Simulation summary

wurtzite Si0.5Ge0.5, uniaxially strained by -3% along [11-20]; DFT (PBE) (remark: without LO-TO splitting); highest zone-center phonon: 408 cm-1 [lab value: Si0.5Ge0.5 (diamond-type random alloy, Fd-3m): highest zone-centre phonon = 490 cm⁻¹ (film, 300 K, Raman scattering)]